Calculated properties

formula & space group & system & experimental value & theory & remark & result \\
\hline
tetragonal TaIrCo$_2$ & No. 123 & - & - & PET-OMat-S (machine-learned potential) & - & elastic tensor component C$_{44}$ 187.8 GPa \\
tetragonal MgSn$_5$O$_6$ & No. 99 & - & - & rev-vdW-DF2 & - & a-axis length 3.865 Å; unit-cell edge length c 14.40 Å; D$_{calc}$ 5.511 g/cc; mean nearest-neighbor separation 2.178 Å \\
monoclinic Li$_2$GaAlO$_4$ & No. 12 & - & - & HSE06@PBE & - & calculated lowest direct band-gap energy E$_{dir}$ 6.538 eV \\
C54-titanium disilicide & - & +2% biaxial strain in the (001) plane & - & r2SCAN meta-GGA & - & electronic density of states near the Fermi level (within about 0.2 eV) 0.344 states/eV per atom \\
WO3 & Pm-3m & -1.5% uniaxial strain along [110], other dimensions held & - & DFT (PBEsol) & doubtful & lowest zone-center optical phonon frequency (negative if imaginary) -308.0 1/cm \\
cubic caesium cadmium chloride & No. 221 & - & volume = 28.12 Å³/atom (diffraction) & BLYP & - & V/N 32.5 Å3/atom \\
L10 TiGa & - & +1.6% biaxial strain in the (001) plane & - & DFT (PBEsol) & - & lowest zone-center optical phonon frequency (negative if imaginary) 199.8 1/cm \\
ThTi2O6 & C2/c & -1% uniaxial strain along [010] & - & r²SCAN+rVV10 & - & effective mass of electrons 2.86 m0 \\
Pb2Sn2N3F3 & Pmmm & - & - & r2SCAN meta-GGA & - & direction-averaged hole mass m$_h$ (harmonic mean) 0.353 m0 \\
monoclinic Ge$_2$CdZnO$_4$ & No. 6 & - & - & DFT-LDA & doubtful: it includes the strain energy of another functional's geometry & enthalpy of formation -1.19 eV atom⁻¹ \\
hexagonal ZrNbC$_2$ & No. 187 & - & - & PET-OMat-S (machine-learned potential) & - & elastic tensor component C$_{11}$ 356.6 GPa; elastic tensor component C$_{12}$ 138.6 GPa; elastic tensor component C$_{13}$ 109.9 GPa; elastic tensor component C$_{33}$ 527.7 GPa; elastic tensor component C$_{44}$ -23.10 GPa \\
cubic magnesium orthosilicate & No. 227 & - & Mg2SiO4 (forsterite, Pnma): static permittivity = 6.2 (298 K) & DFT (PBEsol) & - & low-frequency dielectric constant 7.8 \\
tetragonal InPS$_4$ & No. 82 & +1.5% biaxial strain in the (100) plane & unstrained InPS4 (I-4): refractive index = 2.475 (at 546 nm, along c) & DFT (PBEsol) & - & lowest zone-center optical phonon frequency (negative if imaginary) 75.42 1/cm; one-third of the trace of the high-frequency dielectric tensor 5.861; orientationally averaged refractive index in the long-wavelength limit 2.421 \\
cubic AuAg & No. 227 & - & - & DFT-LDA & doubtful: it includes the strain energy of another functional's geometry & energy difference ΔE with respect to the R$\bar{3}$m ordered configuration -0.133 meV atom⁻¹ \\
HgZn2SeTe2 & I-4m2 & - & - & DFT (PBE) & - & Hill-averaged shear modulus G$_H$ 18.43 GPa; Hill-averaged Young's modulus 48.46 GPa; elastic tensor component C$_{11}$ 74.09 GPa; elastic tensor component C$_{12}$ 21.75 GPa; elastic tensor component C$_{13}$ 35.45 GPa; elastic tensor component C$_{33}$ 58.91 GPa \\
Pb2ZrTiO6 & Fm-3m & - & - & DFT (PBEsol) & without LO-TO splitting & highest-frequency Γ mode without LO–TO splitting 820 1/cm \\
monoclinic ordered Mg$_{0.25}$Zn$_{0.75}$O & No. 8 & Cm order & - & DFT-LDA & - & D$_{calc}$ 5.157 g/cc; mean nearest-neighbor separation 1.947 Å \\
orthorhombic ordered W$_{0.5}$Mo$_{0.5}$Te$_2$ & No. 51 & +1% uniaxial strain along [001], other dimensions held & - & rVV10 & - & lowest zone-center optical phonon frequency (negative if imaginary) 21.18 1/cm \\
trigonal TiSi$_3$O$_8$ & No. 156 & - & - & DFT (PBEsol) & doubtful & effective mass of electrons 4.35 m0 \\
tetragonal K$_2$AuFeH$_6$ & No. 123 & - & - & PET-OMat-S (machine-learned potential) & - & bulk modulus B$_0$ 36 GPa \\
Li3FeN2 & Ibam & +2.4% uniaxial strain along [010] & - & DFT-LDA & - & calculated band gap 0.00 eV \\
orthorhombic Nb$_2$Mo & No. 69 & - & - & PET-OMAD-S (machine-learned potential) & - & bulk modulus B$_0$ 179 GPa \\
tetragonal yttrium oxytelluride & No. 139 & +2% biaxial strain in the (001) plane & - & DFT (PBEsol) & - & lowest zone-center optical phonon frequency (negative if imaginary) 61.27 1/cm; one-third of the trace of the high-frequency dielectric tensor 7.410; orientationally averaged refractive index in the long-wavelength limit 2.722; birefringence n$_∥$ − n$_⊥$ relative to the optic axis -0.432 \\
CuAl2-type chromium diantimonide & No. 140 & spins alternating (110) planes & CrSb2 (marcasite/loellingite type, Pnnm): band gap = 0.14 eV (200 to 260 K, thermal gap, from slope Eg/2kT, resistivity vs temperature) & WC & - & calculated band gap 0.00 eV \\
orthorhombic gallia & No. 33 & on the lattice of Al2O3 & unstrained Ga2O3 (β, C2/m): electron mass = 0.28 m_e & r²SCAN+SOC & - & effective mass of electrons 0.31 m0 \\
WC-type niobium mononitride & - & - & NbN (hexagonal epsilon-NbN, P63/mmc): bulk modulus = 373.3 GPa (ceramic, 300 K, ultrasonic interferometry) & r2SCAN meta-GGA & - & bulk modulus B$_0$ 332 GPa \\
orthorhombic lithium aluminum bromide & No. 65 & - & - & DFT-LDA & - & direction-averaged hole mass m$_h$ (harmonic mean) 1.058 m0 \\
tetragonal SrCaTi$_2$O$_6$ & No. 121 & +3% shear strain between [100] and [001] & - & r²SCAN+D3(BJ) & - & effective mass of electrons 0.84 m0 \\
monoclinic ZnSn$_5$O$_6$ & No. 8 & - & - & HSE06@PBE & - & calculated band gap 1.73 eV \\
monoclinic Mg$_2$Cd$_6$S$_3$Se$_5$ & No. 8 & +1% biaxial strain in the (001) plane & - & r2SCAN meta-GGA & - & V/N 27.1 Å3/atom \\
trigonal Cs$_2$AgGaCl$_6$ & No. 164 & - & - & DFT (PBE) & doubtful & direction-averaged hole mass m$_h$ (harmonic mean) 4.849 m0 \\
vacancy-ordered double perovskite rubidium hexabromostannate & - & - & - & GW (G0W0 from PBE) & - & calculated band gap 3.06 eV \\